[LDA] LiAlTe2 in I-42d: hole mass (harmonic mean over directions) = 0.401 m_e
[PBEsol] magnesite (MgCO3) in R-3c, +1.6% biaxial strain in the (10-10) plane: lattice constant c = 15.12 Å, density = 2.948 g/cm³, mean distance to the nearest neighbour = 1.456 Å, shortest distance from C to its first shell of neighbours = 1.294 Å, longest distance from C to its first shell of neighbours = 1.295 Å, strain normal to the (10-10) plane = -0.894 %; vs measured: unstrained MgCO3 (R-3c): density = 2958 kg/m³, or 2.958 g/cm³ (293 K); unstrained MgCO3 (magnesite, R-3c): a = 4.632, c = 15.01 Å
[PBE] fluorite-type CoSi2 in Fm-3m: volume = 12.8 Å³/atom; vs measured: volume = 12.87 Å³/atom (diffraction)
[PBEsol] body-centered tetragonal indium, +4.5% shear strain between [001] and [100]: mean distance to the nearest neighbour = 3.228 Å
[PBEsol] nickeline (NiAs) in P63/mmc, -2% biaxial strain in the (0001) plane: density of states within about 0.2 eV of the Fermi level = 0.514 states/eV per atom, Drude plasma energy (mean over directions) = 6.717 eV, Drude plasma energy (in the basal plane) = 6.643 eV, Drude plasma energy (along c) = 6.862 eV, resistivity times mean free path, ρλ (mean over directions) = 8.116 10⁻¹⁶ Ω m², resistivity times mean free path, ρλ (in the basal plane) = 8.301 10⁻¹⁶ Ω m²
[PBE] antifluorite sodium oxide: bulk modulus = 46 GPa; vs measured: bulk modulus = 55.6 GPa (synchrotron powder X-ray diffraction in a diamond anvil cell)
[PBEsol] ε-zirconium dihydride: lattice constant a = 3.522 Å, lattice constant c = 4.312 Å, density = 5.790 g/cm³, mean distance to the nearest neighbour = 2.065 Å; vs measured: a = 3.495, c = 4.463 Å (diffraction), density = 5.61 g/cm³ (fct)
[PBEsol] ZnO (zinc oxide), +2.25% uniaxial strain along [0001]: mean transverse strain = -0.764 %